Computed values

Task: estimate the rVV10 result for Rb$_{3}$Sb$_{2}$Br$_{9}$ (space group P$\bar{3}$m1, trigonal).
Answer: lattice parameter a 7.778 Å and lattice parameter c 9.696 Å
In the lab, Rb3Sb2Br9 (P-3m1) shows a = 7.939, c = 9.718 Å (diffraction).

Task: estimate the HSE06 result for rhenium trichloride (ReCl$_{3}$) (space group R$\bar{3}$m, rhombohedral) (remark: it relaxed far from the starting structure).
Answer: lattice parameter a 10.244 Å and lattice parameter c 24.823 Å
Measurements on ReCl3 (R-3m) find a = 10.27, c = 20.37 Å.

Q: What does PBEsol give for zinc-blende CuCl (space group F-43m)?
A: The lattice parameter a is 5.296 Å.
In experiments on it, a = 5.406 Å (γ, cubic, 298 K).

Task: estimate the vdW-DF3-opt2 result for orthorhombic perovskite neodymium scandate.
Answer: lattice parameter a 5.795 Å, unit-cell parameter b 7.999 Å and lattice parameter c 5.568 Å
In experiments on it, a = 5.776, b = 8.003, c = 5.576 Å (orthorhombic perovskite, Pnma setting, powder X-ray diffraction, on the paper's own axes).